Calculations on GaNiV₄ (space group Cmmm, no. 65) with r2SCAN yield a bulk modulus of 192 GPa.
With r2SCAN, we obtain for AsCuLa (space group P6₃/mmc, no. 194) a states at the Fermi level per eV per atom of its element (La 5d) of 1.72, a states at the Fermi level per eV per atom of its element (La 4f) of 0.097, a states at the Fermi level per eV per atom of its element (Cu 3d) of 0.13, a states at the Fermi level per eV per atom of its element (As 4s) of 0.003 and a states at the Fermi level per eV per atom of its element (As 4p) of 0.098.
Calculations on Sc(NO₃)₃·5H₂O (space group P-1, no. 2) with r2SCAN+rVV10 yield a volume of 9.5 Å³/atom. As measured, it has a volume of 10.17 Å³/atom (173 K, diffraction).
With r2SCAN shifted to the HSE06 gap, we obtain for PbCu3TeO7 (space group Pnma) a refractive index at long wavelengths of 2.21, an electronic permittivity of 4.88, a refractive index at 589 nm of 2.32, a birefringence at long wavelengths of 0.073, a birefringence at 589 nm of 0.094 and a Abbe number of 12.